First-principles data

LuPO4 (P4/nbm) by MACE-MPA-0 (machine-learned potential) → bulk modulus 162 GPa [experimental value: LuPO4 (I41/amd): bulk modulus 169.3 GPa (Hill average of elastic constants measured by Brillouin scattering)]
PdLuAs (#157), point defect Ni_{Pd}, 1-in-9 replacement by TM (remark: doubtful: it includes the strain energy of another functional's geometry) → substitution energy 0.60 eV
Ni3Sn-type InTi3, point defect Cd_{In}, 1-in-6 replacement by MS-B86bl (remark: doubtful: it includes the strain energy of another functional's geometry) → substitution energy 0.83 eV
CuAg5Sc6 (#71), point defect Vac_{Ag}⁰ (next to 6 Ag and 8 Sc), pure-element reservoirs, 24-atom supercell by HSE06 (remark: doubtful: it includes the strain energy of another functional's geometry) → defect formation energy 1.44 eV
HgZnSeTe (P3m1), (11-20) surface, 8.6 Å film by HSE06 → electron affinity 3.97 eV
Fe6ScGe4 (#166), (0001) facet, thickness t = 6.5 Å by r2SCAN+rVV10 (remark: not the ground state; doubtful: it includes the strain energy of another functional's geometry) → surface energy 1.86 J/m²
AlCrLa3S7 (#173) by HSE06 → calculated gap between filled and empty levels 1.812 eV, largest spin moment on one atom 3.598 μB
SrLi2PH (#63) by PET-OMAD-S (machine-learned potential) → energy of formation -0.78 eV per atom